First-principles data

GaTi6N (R-3, #148) / MACE-MPA-0 (machine-learned potential) / elastic constant C44 38.54 GPa / Poisson's ratio (Hill) 0.344 / polycrystalline longitudinal elastic wave velocity vl 5.947 km s⁻¹ / polycrystalline transverse sound velocity 2.903 km s⁻¹ / Debye temperature from elastic constants 391.5 K
ordered PbS0.8Te0.2 (R-3m, #166), biaxial ε∥ = +1%, (11-20) plane / HSE06 / minimum optical phonon frequency ω_min at the Γ point (imaginary modes negative) -39.18 cm⁻¹
Be2TeO (Cmmm) / evGW0@r2SCAN / onset energy of strong light absorption (abs. coeff. 10/μm) 4.587 eV / reflectance R at λ = 589 nm 18.59 % / n(589 nm) 2.513 / extinction coefficient at 589 nm 0.077 / n(193 nm) 3.090 / extinction coefficient at 193 nm 1.653
Sr2AsCl (R-3m, #166) / AFQMC / energy of cohesion 3.811 eV/atom
CuAu-type copper indium sulfide, biaxial ε∥ = -0.5%, (001) plane / HISS / cell volume per atom 21.2 Å³/atom [expt.: unstrained CuInS2 (I-42d): volume = 21.04 Å³/atom (diffraction)]
tantalum nitride (Cmcm, #63) / LDA (VWN) / density of states within about 0.4 eV of the Fermi energy 0.260 states/eV per atom
Au4Pd6YCa (Immm, #71) / MACE-MPA-0 (machine-learned potential) / cell volume per atom 19.3 Å³/atom
Cd2SSe (R3m), +3% biaxial strain in the (0001) plane / r²SCAN / relative change in the (0001) interplanar spacing -2.630 %